DFT results

When a sheet of GeBi2S2Te2 is calculated with r²SCAN (remark: doubtful), the electron affinity (EA) is 4.74 eV. We ran PBE+D3(BJ) on GaAlO3 (space group Cm) (+0.5% biaxial strain in the (001) plane) and found that its electron effective mass is 0.30 mₑ. When TiTaO4 (space group P-421m, tetragonal) ((001) plane strained biaxially by -2.25%) is calculated with r²SCAN, the volume is 11.1 Å^3/atom. When Ru4SiGe (space group P-6m2) is calculated with optB86b-vdW, the density of states within about 0.2 eV of the Fermi energy is 1.358 states/eV per atom, the spin polarization near E_F is -18.35 % and the largest local spin magnetic moment μ_spin is 0.394 Bohr magnetons. We ran PBE+D3(BJ) on zinc-blende copper monochloride (space group F-43m, cubic) ((110) plane strained biaxially by +0.75%) and found that its calculated VBM–CBM gap is 0.57 eV. Measurements on unstrained CuCl (F-43m) find a band gap of 3.5 eV (direct, approximate). We ran GGA-PBE on MoReS4 (space group P-6m2, hexagonal) (remark: doubtful: it includes the strain energy of another functional's geometry) and found that its formation energy per atom is -0.61 eV per atom. We ran rVV10 on AsP3 (space group Cm, monoclinic) and found that its wavenumber of the lowest-lying optical phonon at the Brillouin zone centre (negative if imaginary) is 108.3 cm⁻¹. When SiO2 (space group I-4m2) (+1.5% biaxial strain in the (100) plane) is calculated with WC, the calculated minimum vertical band gap is 6.397 eV. Experiment gives unstrained SiO2 (P42/mnm) an optical gap of 8.75 eV (single crystal, 290 K, optical absorption threshold).